DFT results

HISS+SOC run on tetragonal RhLaBa2(100) surface (space group P4/nmm), 12.3 Å slab finished: calculated E_gap = 0.00 eV
DFT-r2SCAN run on monoclinic Al3Sc2Ge2(100) surface (space group C2/m), 9.6 Å slab finished: calculated E_gap = 0.00 eV
MS-B86bl run on hexagonal GaNiZr (space group P-62m) finished: calculated E_gap = 0.00 eV
DFT-HSE06 run on orthorhombic Co2Cu4Ba4O4SeS3 (space group Amm2) (remark: doubtful: the cells may be in different spin or electronic states, so their differences needn't come from the stated change) finished: calculated E_gap = 0.95 eV
DFT (LDA) run on hexagonal WCoP2(11-20) surface (space group P63/mmc), 8.2 Å slab finished: calculated E_gap = 0.00 eV
sX-LDA run on beta-Ca3N2 finished: calculated E_gap = 1.23 eV; vs experimental value: Ca3N2 (α, anti-bixbyite, Ia-3): band gap = 1.55 eV
DFT-HSE06 run on rhombohedral AlCu2IrSc4(10-10) surface (space group R-3m), 4.0 Å slab finished: calculated E_gap = 0.00 eV
DFT-HSE06 run on monoclinic Bi2Mg(100) surface (space group C2/m), 10.2 Å slab finished: calculated E_gap = 0.00 eV
HISS run on orthorhombic Hg3Cd2S3Se2 (space group Imm2) finished: calculated E_gap = 1.10 eV
HLE16 run on orthorhombic ZnMgCd2Te4 (space group Amm2) finished: calculated E_gap = 1.88 eV
DFT-HSE06 run on tetragonal Fe3B2(101) surface (space group P4/mbm), 5.0 Å slab finished: calculated E_gap = 0.00 eV
DFT-r2SCAN run on rhombohedral Al2Ga3P2Sb3(11-20) surface (space group R3m), 8.3 Å slab finished: calculated E_gap = 1.10 eV
mTASK run on monoclinic Ga4In2Te5Se (space group Cm) finished: calculated E_gap = 1.89 eV
DFT-HSE06 run on orthorhombic Mo2BC(100) surface (space group Cmcm), 7.7 Å slab finished: calculated E_gap = 0.00 eV; vs experimental value: bulk Mo2BC (Cmcm): band gap = 0 eV (a metal, no gap)
DFT (LDA) run on rhombohedral Ir4Ru(10-11) surface (space group R-3m), 4.7 Å slab finished: calculated E_gap = 0.00 eV
rMGGAC run on monoclinic GaIn4Mg4 (space group Cm) finished: calculated E_gap = 0.00 eV
DFT-PBEsol run on orthorhombic CoCr2C (space group Pnma) finished: calculated E_gap = 0.00 eV
DFT-HSE06 run on post-perovskite IrCaO3(110) surface, 6.0 Å slab (remark: doubtful) finished: calculated E_gap = 1.01 eV; vs experimental value: bulk IrCaO3 (post-perovskite, Cmcm): band gap = 0.34 eV (resistivity)
DFT-HSE06 run on tetragonal BiSc3Te2(100) surface (space group I4/mmm), 8.3 Å slab finished: calculated E_gap = 0.00 eV
HSEsol run on orthorhombic CdPb2S3(001) surface (space group Immm), 12.1 Å slab finished: calculated E_gap = 1.78 eV
DFT-HSE06 run on tetragonal WNbTa2C4(110) surface (space group P4mm), 8.8 Å slab finished: calculated E_gap = 0.00 eV
HISS run on monoclinic AuKS3(001) surface (space group C2/c), 13.8 Å slab finished: calculated E_gap = 3.32 eV
DFT-HSE06 run on cubic IrZrScMg(110) surface (space group F-43m), 18.8 Å slab finished: calculated E_gap = 0.00 eV
HISS run on LaYRhCu, (110) film, about 10 Å thick finished: calculated E_gap = 0.00 eV
HISS run on Mg5In2Sn2, (001) film, about 12 Å thick (on the ordered crystal's own axes), with Al for the outermost In finished: calculated E_gap = 0.00 eV
DFT-PBEsol run on Pd4PtRh, (001)-cut slab, approximately 13 Å thick, indexed in the ordered unit cell, with Ni on the outermost Pd sites finished: calculated E_gap = 0.00 eV
PBEsol+DMFT run on tetragonal AlMn3Cr2(110) surface (space group P4/mmm), 7.9 Å slab finished: calculated E_gap = 0.00 eV
DFT-PBEsol run on HoAsO4 (space group I41/amd), (110) surface, 5.0 Å film finished: calculated E_gap = 0.68 eV
HSE12 run on triclinic LiC2HO2(010) surface (space group P-1), 4.7 Å slab finished: calculated E_gap = 4.97 eV
DFT-HSE06 run on La6GeTe5 (space group C2/m), (010) surface, 13.5 Å film finished: calculated E_gap = 0.00 eV
DFT-HSE06 run on trigonal BiNiTe(11-20) surface (space group P3m1), 8.0 Å slab finished: calculated E_gap = 0.00 eV
DFT-HSE06 run on Au3CuIn (space group Pmmn), (001) surface, 15.6 Å film finished: calculated E_gap = 0.00 eV